First-principles data

With EAM (force field), we obtain for L11 CuPt (P = 5 GPa) a volume per atom of 12.5 Å^3/atom.
Calculations on T2-MgAl2C2 [P-3m1] with DFT (LDA) yield a volume per atom of 11.1 Å^3/atom. As measured, MgAl2C2 (P-3m1) has a volume of 11.49 Å³/atom (298 K, diffraction).